Simulation summary

| Formula | Symmetry | Case | Theory | Remark | Result | lab value |
|---|---|---|---|---|---|---|
| Bi2 Co1 O9 Sr3 | P-3m1, trigonal | - | DFT (r2SCAN) | - | mean density of states in a window of roughly ±0.4 eV centred on E<sub>F</sub> 0.117 states/eV per atom; spin polarisation near the Fermi level -13.37 %; maximum site-projected spin moment 1.313 Bohr magnetons | - |
| Ir5 Mo1 Si4 | P4/mmm, tetragonal | - | DFT (PBEsol) | - | K<sub>0</sub> 292 GPa | - |
| KFeF6 | R-3 | - | r2SCAN+SOC | - | maximum site-projected spin moment 2.509 Bohr magnetons; largest orbital moment magnitude on any atom 0.002 Bohr magnetons | - |
| Au2 Ge1 Se3 | Imm2, orthorhombic | - | PET-OMat-S (machine-learned potential) | - | K<sub>0</sub> 54 GPa | - |
| Al4 As4 Ga1 Sb1 | Imm2, orthorhombic | -0.75% biaxial strain parallel to (001) | hybrid DFT (HSE06) | - | a-axis length 4.053 Å; b-axis lattice constant 4.054 Å; c-axis lattice parameter 29.00 Å; ρ 4.175 g/cm³; average nearest-neighbor distance 2.479 Å; shortest bond length from As to its first coordination sphere 2.463 Å | - |
| Sc3Pd2Sn4 | P-6 | - | HISS+SOC | - | mean density of states in a window of roughly ±0.2 eV centred on E<sub>F</sub> 0.486 states/eV per atom | - |
| Cd3 Hg2 Se4 Te1 | Imm2, orthorhombic | - | DFT (r2SCAN) | - | ρ 6.452 g/cm³; average nearest-neighbor distance 2.689 Å; a-axis length 4.425 Å; b-axis lattice constant 4.427 Å; c-axis lattice parameter 31.06 Å; mean distance d<sub>avg</sub> of the 4 nearest atoms from the Cd site 2.694 Å | - |
| BaAuSn3 | I4mm | - | revTPSS | - | mean density of states in a window of roughly ±0.2 eV centred on E<sub>F</sub> 0.279 states/eV per atom | - |
| C2 In2 Ti1 V3 | P3m1, trigonal | - | DFT (r2SCAN) | - | volume 13.6 Å^3/atom | - |
| gamma-MnS | P63mc | at 1.5 GPa | mBEEF | not the ground state | volume 22.1 Å^3/atom | MnS (F-43m) at ambient pressure: volume = 21.95 Å³/atom (diffraction) |
| Al2 B2 Co1 Mn2 | Cmmm, orthorhombic | - | DFT (PBEsol) | - | volume 9.6 Å^3/atom | - |
| Co1 Pd3 Pt2 | R32, rhombohedral | - | SevenNet-0 (machine-learned potential) | without LO-TO splitting | highest-frequency Γ mode without LO–TO splitting 173 1/cm | - |
| Ir5 P5 Ta4 | I-4, tetragonal | - | mBJ | doubtful | conduction-band effective mass 0.53 m₀ | - |
| Ga3AsBi2 | P4/mmm | - | PET-OMAD-S (machine-learned potential) | - | E<sub>f</sub> 0.09 eV atom⁻¹ | - |
| C<sub>14</sub>H<sub>22</sub>CuN<sub>4</sub> | P-1, triclinic | under 1 GPa | SOGGA11 | - | magnetization M 0.02 μ_B/atom | - |
| Au2 Cr1 | Pnma, orthorhombic | - | DFT (r2SCAN) | not the ground state | volume 17.0 Å^3/atom | - |
| Y2ZnSnO6 | C2/m | - | SevenNet-l3i5+D3(BJ) (machine-learned potential) | without LO-TO splitting | highest-frequency Γ mode without LO–TO splitting 638 1/cm | - |
| Al1 Ir6 Zr1 | P4/mmm, tetragonal | - | BLYP | - | mean density of states in a window of roughly ±0.2 eV centred on E<sub>F</sub> 0.861 states/eV per atom | - |
| Ca1 N2 O8 Zr1 | P-3, trigonal | - | DFT (PBEsol) | without LO-TO splitting | highest-frequency Γ mode without LO–TO splitting 1157 1/cm | - |
| Ni1 Sr3 | P6<sub>3</sub>22, hexagonal | - | PBEsol+DMFT | - | highest long-lived on-site d-electron moment in the paramagnetic (PM) phase 0.000 Bohr magnetons; largest instantaneous d-electron local moment 0.768 Bohr magnetons; mass enhancement m*/m 1.013 | - |
| Mn3WO6 | R-3 | -0.5% uniaxial strain along [11-20] | rSCAN | not the ground state; doubtful | hole effective mass (harmonic mean over directions) 2.291 m₀ | - |
| BaSrZn2Sn2 | P-3m1 | - | vdW-DF3-opt2 | doubtful: it includes the strain energy of another functional's geometry | E<sub>f</sub> -0.59 eV atom⁻¹ | - |
| B2 Fe5 Si1 | I4/mcm, tetragonal | under 12 GPa | DFT (r2SCAN) | - | magnetization M 1.28 μ_B/atom | B2 Fe5 Si1 (I4/mcm): net moment = 1.13 μB/atom (at 5 K, from the magnetisation in 5 T, on a polycrystal) |
| Ni3 Pt5 | P4/mmm, tetragonal | FM ordering | vdW-DF2 | doubtful: it includes the strain energy of another functional's geometry | E<sub>f</sub> 0.11 eV atom⁻¹ | - |